DFT results

Task: estimate the r2SCAN+U result for Ac4NiMn3O12 (space group P4/mnc, no. 128).
Answer: largest atomic moment 3.25 μB, magnetisation 0.61 T, size of the spin polarisation at Fermi level 100 % and lead of parallel spins over the best other order 72 meV per magnetic atom

Task: estimate the HSE06 hybrid DFT result for Cr3ReO8 (space group P-3m1, no. 164) (remark: the magnetic order is undecided).
Answer: largest atomic moment 2.31 μB, magnetisation 0.00 T and lead of parallel spins over the best other order -27 meV per magnetic atom

Q: What does r2SCAN meta-GGA give for Co3Rh2Pd (space group R32, no. 155)?
A: The largest atomic moment is 2.17 μB, the magnetisation is 1.21 T, the size of the spin polarisation at Fermi level is 51 % and the lead of parallel spins over the best other order is 138.7 meV per magnetic atom.

Q: What does r2SCAN meta-GGA give for YRuBO5 (space group P-1, no. 2)?
A: The largest atomic moment is 0.90 μB, the magnetisation is 0.00 T and the lead of parallel spins over the best other order is -98 meV per magnetic atom.

Task: estimate the r2SCAN+U result for IrMo3O12 (space group P1, no. 1).
Answer: largest atomic moment 0.62 μB, magnetisation 0.00 T, size of the spin polarisation at Fermi level 0.00 % and lead of parallel spins over the best other order -145.8 meV per magnetic atom

Task: estimate the r2SCAN meta-GGA result for Fe3NS2 (space group C2, no. 5).
Answer: largest atomic moment 3.18 μB, magnetisation 0.00 T, size of the spin polarisation at Fermi level 0.00 % and lead of parallel spins over the best other order -375.9 meV per magnetic atom

In experiments on NaCu2O2 (isostructural to LiCu2O2, Pnma), the ordered moment is 0.64 μB (for Cu, quoted from earlier work).
Task: estimate the r2SCAN+U result for NaCu2O2 (space group C2/m, no. 12).
Answer: largest atomic moment 0.64 μB, magnetisation 0.00 T and lead of parallel spins over the best other order -1 meV per magnetic atom

Task: estimate the r2SCAN+U result for BaMnCrO6 (space group Pmc2_1, no. 26).
Answer: largest atomic moment 2.59 μB, magnetisation 0.00 T and lead of parallel spins over the best other order -14 meV per magnetic atom